Computed values

Compound & Space group & Case & Functional & Remark & Result & measured \\
\hline
Hf2Ti2CN3 & Pmm2 & +5.4% shear strain between [010] and [001] & GGA-PBE & - & density of states within about 0.2 eV of the Fermi level 0.364 states/eV per atom; energy relative to the unstrained cell 14.52 meV/atom; shear stress 7.941 GPa & - \\
Cu$_2$Cd$_3$P$_{10}$ & R3m & +1% uniaxial deformation along [1$\bar{1}$00], cell otherwise fixed & GGA-PBEsol & doubtful & mean electron effective mass 0.22 m_e & - \\
antifluorite Na$_2$O & - & uniaxially strained by -2.4% along [111] & GGA-PBE & - & volume 14.4 Å³/atom & unstrained Na2O (Fm-3m): volume = 14.25 Å³/atom (diffraction) \\
GeSb$_2$S$_2$Te$_2$ & R3m & - & DFT-LDA & doubtful: it includes the strain energy of another functional's geometry & formation energy -0.06 eV/atom & - \\
GeCO$_4$ & C2 & at 7.5 GPa & GGA-PBE & - & volume 11.9 Å³/atom & - \\
TiSiC$_2$ & P3m1 & +2% isotropic strain within the (0001) plane & PET-OMat-S (machine-learned potential) & - & energy relative to the unstrained cell 9.960 meV/atom; mean in-plane stress, positive in tension 6.396 GPa & - \\
Ba$_6$In$_2$NF & Fm$\bar{3}$m & -3.6% uniaxial deformation along [001], cell otherwise fixed & AM05 & - & density of states within about 0.2 eV of the Fermi level 0.843 states/eV per atom & - \\
MoRuSi & F$\bar{4}$3m & - & GGA-PBEsol & - & density of states within about 0.2 eV of the Fermi level 0.176 states/eV per atom; mean Fermi velocity 3.641 10⁵ m/s; shear modulus (Hill average) 80.62 GPa; Young's modulus (Hill average) 216.5 GPa; elastic constant C11 307.4 GPa; elastic constant C12 190.7 GPa & - \\
h-BN & P63/mmc & +2% biaxial strain in the (0001) plane & optB88-vdW & doubtful & hole mass (harmonic mean over directions) 0.977 m_e & - \\
AgCuIn$_2$ & Pmm2 & - & GGA-PBEsol & - & density of states within about 0.2 eV of the Fermi level 0.292 states/eV per atom; mean Fermi velocity 9.714 10⁵ m/s; resistivity times mean free path, ρλ (mean over directions) 10.89 10⁻¹⁶ Ω m² & - \\
TaAlN & P4/nmm & - & GGA-PBEsol & - & lowest optical phonon at the zone centre (negative if imaginary) 91.92 cm⁻¹ & - \\
Cs2NaSbCl6 double perovskite & - & - & GGA-PBEsol & - & bulk modulus 21 GPa & - \\